Computed values

Within rVV10, ordered AtBr₂.₅Cl₀.₅ (space group Cm, No. 8) is found to have an effective mass of electrons of 0.31 m0. Within DFT (LDA), a sheet of aluminium selenide (space group P3m1, No. 156) (layer count 2) is found to have a cleaving energy of 0.3 J m⁻². Sc3AlAs4S16 (space group I-4) was studied in DFT-PBEsol, where its enthalpy of formation equals -0.6 eV per atom. Within MS-PBEl, a neutral vacancy on the Ti sublattice (next to 3 O) in C1 O4 Ti8 (space group P-4m2, No. 115) (26-atom cell, chemical potentials of the pure elements) (remark: doubtful: it includes the strain energy of another functional's geometry) is found to have a formation energy of 1.5 eV. As measured, undoped PbSe0.5Te0.5 (alloy, Fm-3m) has a band gap of 0.3 eV (300 K, optical gap). Within DFT-HSE06, a neutral Pb vacancy in Pb2SeTe (space group I41/amd) (32-atom cell) (remark: doubtful: the moment doesn't fit the electron count, so bands are partly filled on this k-mesh) is found to have a calculated largest eigenvalue gap in the neighborhood of the Fermi level of 0.746 eV, a calculated E_LUMO − E_HOMO of 0.000 eV, a total spin magnetic moment of the cell of 0.750 μB and a largest single-site spin moment (m_max) of 0.171 μB. Pb6STe5 (space group P-3m1) was studied in MVS, where its calculated largest eigenvalue gap in the neighborhood of the Fermi level equals 1.120 eV and its calculated E_LUMO − E_HOMO equals 1.120 eV. A neutral vacancy on the Al sublattice (next to 12 Al, 1 La and 1 Rh) in Al11 La1 Rh1 (space group P-1, No. 2) (26-atom host supercell) was studied in r2SCAN-L, where its N(E) within ~0.4 eV of EF equals 0.409 states/eV per atom. Within DFT-r2SCAN, the neutral Ag self-interstitial in Ag3 Bi3 Ga1 S8 (space group R-3m, No. 166) (30-atom host supercell) is found to have a N(E) within ~0.4 eV of EF of 0.214 states/eV per atom. Experiment gives CuAlSe2 (I-42d) a volume of 21.54 Å³/atom (diffraction). Within DFT-PBEsol, copper aluminium diselenide (space group P4₂/m, No. 84) is found to have an average volume per atom of 25 Å^3/atom. The (10-10) facet of Ca2 Ir1 Mg3 (space group P6₃/mmc, No. 194) (slab thickness = 10.2 Å) was studied in DFT-r2SCAN, where its N(E) within ~0.2 eV of EF equals 0.640 states/eV per atom. A neutral Cr-on-Ag antisite in Ag2 Cr3 S8 Ta1 (space group R-3m, No. 166) (28-atom cell, chemical potentials of the pure elements) was studied in PET-OMat-S (machine-learned potential), where its formation energy equals 0.0 eV. A neutral Al vacancy (site 2 of 2) in Al4ZrTiO10 (space group Amm2) (48-atom cell) was studied in r2SCAN+D3(BJ), where its total spin magnetic moment of the cell equals 3 μB and its largest single-site spin moment (m_max) equals 0.713 μB. W4Te3S5 (space group Pm) was studied in rVV10, where its average volume per atom equals 22 Å^3/atom. Within DFT-r2SCAN, Ag substituting for Si in ZrSiO4 (space group I41/amd) (1 in 6) is found to have a substitution energy of 12.7 eV. Within DFT-r2SCAN, Mg-site Au in In9 Mg2 Sr1 (space group P4/mmm, No. 123) (1/8 substitution) (remark: doubtful: the k-mesh, or the interpolation on it, may be too coarse) is found to have an a of 4.768 Å, a c-axis lattice parameter of 13.55 Å and a doped-site bond distance d_avg, averaged over the 12 nearest neighbours of 3.405 Å. A neutral As-on-Pd antisite in As1 Pd1 Zr1 (space group P31m, No. 157) (27-atom host supercell) was studied in DFT-r2SCAN, where its N(E) within ~0.4 eV of EF equals 0.472 states/eV per atom. Within PBEsol+D3(BJ), Al5In2GaSb4As4 (space group P1) (remark: doubtful: it includes the strain energy of another functional's geometry) is found to have an enthalpy of formation of 0.0 eV per atom. Within rev-vdW-DF2, Nb3O2N (space group P4/mmm) (remark: doubtful: it includes the strain energy of another functional's geometry) is found to have an alloy formation enthalpy from the Pm-3m parent compounds NbO and NbN of -100.0 meV/atom. LaCoPdSb2 (space group P4/nmm) was studied in DFT-HSE06, where its calculated bandgap equals 0.0 eV. caesium calcium bromide (space group Cmcm, No. 63) was studied in HISS, where its calculated bandgap equals 6.2 eV. Within DFT-PBEsol, In substituting for Ga (site 2 of 3) in U2RuGa8 (space group P4/mmm) (6.25% In) (remark: not the ground state) is found to have an a of 4.295 Å, a c-axis lattice parameter of 10.82 Å, a doped-site bond distance d_avg, averaged over the 12 nearest neighbours of 3.019 Å and a relative change in volume per atom of 1.690 %. Within DFT-PBEsol, the (11-20) facet of Ir1 Sb1 (space group P6₃/mmc, No. 194) (slab thickness = 6.0 Å) is found to have a N(E) within ~0.2 eV of EF of 0.850 states/eV per atom. Br4 Cl1 Cs2 Hf1 I1 (space group I4mm, No. 107) was studied in DFT-PBEsol (remark: doubtful), where its effective mass of electrons equals 1.39 m0. Ti-site Ta in dizinc titanate (space group P4₃22, No. 95) (1/4 substitution) was studied in PBEsol+SOC, where its total spin magnetic moment of the cell equals 0.924 μB, its largest single-site spin moment (m_max) equals 0.344 μB and its magnitude of the largest atomic orbital magnetic moment equals 0.014 μB. Within WC, a (11-20) film of Al1 Ba1 H1 Sn1 (approximately 11 Å thick, indexed in the unit cell of the ordered structure) is found to have an E_vac − E_CBM of 3.3 eV. When undoped NiMoO4 (P2/c) is measured, the band gap is 1.7 eV (polycrystal, 295 K, optical reflectance edge). Within r2SCAN+rVV10, Mo-site Lu in wolframite-type nickel(II) molybdate (1/8 substitution) (remark: not the ground state) is found to have a calculated largest eigenvalue gap in the neighborhood of the Fermi level of 0.293 eV and a calculated E_LUMO − E_HOMO of 0.000 eV. Within r2SCAN+D3(BJ), ordered Zr₀.₅Ti₀.₅Ni₂Te₃ (space group Pm, No. 6) is found to have an average volume per atom of 23 Å^3/atom. Within OFR2, the (100) facet of Ba1 Ir1 Ni1 Si2 (space group I-4m2, No. 119) (slab thickness = 8.0 Å) is found to have a N(E) within ~0.2 eV of EF of 0.519 states/eV per atom. A Be substitutional (site 2 of 2) in ST12 germanium (1/24 substitution) was studied in DFT-HSE06 (remark: doubtful: it includes the strain energy of another functional's geometry), where its substitution energy equals 2.1 eV. The (111) facet of vacancy-ordered double perovskite potassium hexachlorotitanate(IV) (space group Fm-3m, No. 225) (slab thickness = 22.5 Å) was studied in TM, where its E_vac − E_CBM equals 4.5 eV. The (100) surface of Cd2SeTe (space group P4/nmm) (8.3 Å film) was studied in PBEsol+D3(BJ), where its E_vac − E_CBM equals 3.9 eV. The (110) facet of Cu1 La1 Pd1 Y1 (space group F-43m, No. 216) (slab thickness = 10.0 Å) was studied in DFT-r2SCAN, where its nearest-neighbor distance averaged over all atoms equals 2.858 Å, its distance between the top and bottom atomic planes of the slab equals 8.248 Å and its minimum interatomic distance equals 2.827 Å.